{"compound": "α-TeO2", "space_group": "P41212", "method": "HISS", "calculated widest gap near the Fermi level [eV]": 4.881, "calculated gap between filled and empty levels [eV]": 4.881, "expt.": "optical gap = 3.75 eV (α)"}
{"compound": "Ac2Cu2O5", "space_group": "C2/m", "system": "(110) surface, 7.8 Å film", "method": "r2SCAN", "surface energy [J/m2]": 0.94}
{"compound": "SrSnS2", "space_group": "Pmn21", "system": "(110) surface, 11.7 Å film", "method": "MS-B86bl", "ionization energy [eV]": 2.94}
{"compound": "Mo3ReS6Se2", "space_group": "Imm2", "system": "substitutional tantalum impurity at the molybdenum site (Ta_Mo) (next to 6 S), substitution level 1/6", "method": "r2SCAN+D3(BJ)-ATM", "substitution energy [eV]": -2.11}
{"compound": "Sc2Pd9Te", "space_group": "P4/mmm", "system": "substitutional phosphorus impurity at the tellurium site (P_Te), substitution level 1/4", "method": "PET-OMAD-S (machine-learned potential)", "substitution energy [eV]": -0.13}
{"compound": "CoPTe(100) surface", "space_group": "Pmn21", "system": "film 9.0 angstroms in thickness", "method": "PBEsol", "surface energy [J/m2]": 1.19}
{"compound": "RuCuAl4", "space_group": "P4/nbm", "method": "HSE06", "density of states within about 0.4 eV of the Fermi level [states/eV per atom]": 0.338}
{"compound": "Ca2LaAlN", "space_group": "P4/mmm", "system": "neutral antisite calcium on the lanthanum sublattice (Ca_La), 30-atom supercell", "method": "r2SCAN", "mean outward shift of the defect site's first shell of neighbours [Å]": 0.055, "largest shift of a host atom [Å]": 0.060}
{"compound": "MgSnO2", "space_group": "Aem2", "system": "neutral oxygen vacancy (V_O) (5-fold site), 32-atom supercell, referenced to the pure elements", "method": "rVV10", "defect formation energy [eV]": 5.68}
{"compound": "Zr3NbC2N2(11-20) surface", "space_group": "R-3m", "system": "film 6.4 angstroms in thickness", "method": "PBEsol", "density of states within about 0.2 eV of the Fermi level [states/eV per atom]": 0.422}
{"compound": "Sr2AgZn4Ga3", "space_group": "P-4m2", "method": "r2SCAN+rVV10", "density of states within about 0.4 eV of the Fermi level [states/eV per atom]": 0.387}
{"compound": "FePdNi4(110) surface", "space_group": "C2/m", "system": "film 6.4 angstroms in thickness", "method": "PBEsol", "surface energy [J/m2]": 2.56}
{"compound": "LaY4Au5(110) surface", "space_group": "P4/mmm", "system": "film 5.0 angstroms in thickness", "method": "HISS", "remark": "doubtful: it includes the strain energy of another functional's geometry", "surface energy [J/m2]": 1.00}
{"compound": "Ta2Nb4As3P3", "space_group": "P1", "system": "substitutional hafnium impurity at the niobium site (Hf_Nb) (site 3 of 4), substitution level 1/16", "method": "MS0", "density of states within about 0.4 eV of the Fermi level [states/eV per atom]": 0.288}
{"compound": "TaVSi(100) surface", "space_group": "P4/nmm", "system": "film 5.3 angstroms in thickness", "method": "r2SCAN", "density of states within about 0.2 eV of the Fermi level [states/eV per atom]": 0.730}
{"compound": "Sr4CaO5(001) surface", "space_group": "I4/m", "system": "film 7.6 angstroms in thickness", "method": "MACE-MPA-0 (machine-learned potential)", "surface energy [J/m2]": 0.53}
{"compound": "CoPt", "space_group": "R3m", "method": "PBEsol", "density of states within about 0.2 eV of the Fermi level [states/eV per atom]": 1.119, "spin polarisation near the Fermi level [%]": -46.67, "largest spin moment on one atom [μB]": 1.931, "expt.": "CoPt (P4/mmm): ordered moment = 1.7 μB (for Co, on a powder)"}
{"compound": "B2 NiAl", "space_group": "Pm-3m", "system": "Cd substituting for Ni, 1 in 16", "method": "MACE-MPA-0 (machine-learned potential)", "substitution energy [eV]": 2.84}
{"compound": "Cu2HgSnS4", "space_group": "Pmn21", "method": "PBEsol", "volume [Å³/atom]": 20.8}
{"compound": "Li2PdI6", "space_group": "P-31m", "method": "rev-vdW-DF2", "remark": "without LO-TO splitting", "top optical phonon [cm-1]": 261}
{"compound": "Ba2BiTaO6", "space_group": "C2/m", "system": "substitutional lithium impurity at the bismuth site (Li_Bi), substitution level 1/4", "method": "r2SCAN", "substitution energy [eV]": -0.36}
{"compound": "BaMgSiS4", "space_group": "P21/m", "system": "neutral Mg vacancy, 28-atom cell, from the pure elements", "method": "GAM", "defect formation energy [eV]": 2.50}
{"compound": "EuCdPb", "space_group": "P63mc", "system": "(11-20) surface, 7.5 Å film", "method": "r2SCAN", "net moment [μB/atom]": 2.35}
{"compound": "KLaTi2O6", "space_group": "C2/m", "system": "substitutional fluorine impurity at the oxygen site (F_O) (4-fold site), substitution level 1/18", "method": "PBEsol+DMFT", "largest lasting moment of a d shell in the paramagnet [μB]": 0.876, "largest instantaneous moment of a d shell [μB]": 1.416}